First-principles data

With DFT-PBEsol, we obtain for MnNi in Amm2 (uniaxial strain ε = +1% along [010]) a lattice parameter a of 4.006 Å, a lattice parameter b of 2.532 Å, a length of lattice vector c of 4.253 Å, a density ρ of 8.746 g/cc, a mean nearest-neighbour distance of 2.463 Å and a shortest bond length from Mn to its first coordination sphere of 2.463 Å.
With DFT (LDA), we obtain for ordered Cd0.5Zn0.5S in R3m a volume of 21.4 Å³/atom.
Calculations on Ba2CrVS6 in P-3m1 with WC yield a net magnetization of 0.26 μB per atom.
With PET-OMAD-S+D3(BJ) (machine-learned potential), we obtain for ordered AlAs0.5Sb0.5 in P3m1 an elastic stiffness coefficient c44 of 25.43 GPa, a ν (Hill average) of 0.296, a Vickers hardness HV from an empirical formula of 4.421 GPa, a longitudinal acoustic velocity (polycrystalline average) of 4.941 km/s, a speed of sound (shear waves, polycrystal) of 2.657 km/s and a θD from elastic constants of 301.7 K.
Calculations on CuRh2O4 in Fd-3m with DFT-PBEsol yield a net magnetization of 0.10 μB per atom.
Calculations on WMo3S7Te in P3m1 with DFT (LDA) yield a hole conductivity effective mass (directional harmonic mean) of 1.028 m_0.
Calculations on ordered Ta0.375Nb0.625N in Imm2 (uniaxial strain ε = +1.2% along [001]) with PET-OMAD-S (machine-learned potential) yield an E_strain of 1.813 meV per atom and a uniaxial stress (tension positive) of 4.680 GPa.
Calculations on L10 PtZn with DFT-PBE (remark: without LO-TO splitting) yield a highest-frequency Γ mode without LO–TO splitting of 190 cm-1.
Calculations on beta-MgCl2 with DFT (LDA) yield a computed band gap of 5.18 eV. Measurements on MgCl2 (R-3m) find a band gap of 9.2 eV.
With RPBE, we obtain for ScGa in Pm-3m a volume of 19.5 Å³/atom. In experiments on ScGa (Cmcm), the volume is 19.98 Å³/atom (diffraction).
With rSCAN, we obtain for zinc-blende GeC in F-43m a volume of 11.9 Å³/atom.
With DFT (LDA), we obtain for Mg2Cd2ZnHgTe6 in C2 (+1% biaxial (100) strain at constant perpendicular cell length) a hole conductivity effective mass (directional harmonic mean) of 0.182 m_0, an E_strain of 1.842 meV per atom and a half-trace of the in-plane stress tensor (compression negative) of 0.912 GPa.
With PBE+U, we obtain for SnWO5 in Pmc21 a computed band gap of 1.24 eV.
With DFT-PBE, we obtain for hexagonal close-packed Rh (remark: without LO-TO splitting) a highest-frequency Γ mode without LO–TO splitting of 236 cm-1.
Calculations on ordered Hf0.75Zr0.25O2 in Cmmm (15 GPa) with PBE0@PBE yield a computed band gap of 6.27 eV.
Calculations on SrZrO3 in Cmcm with HSE06@PBE yield a computed band gap of 5.47 eV.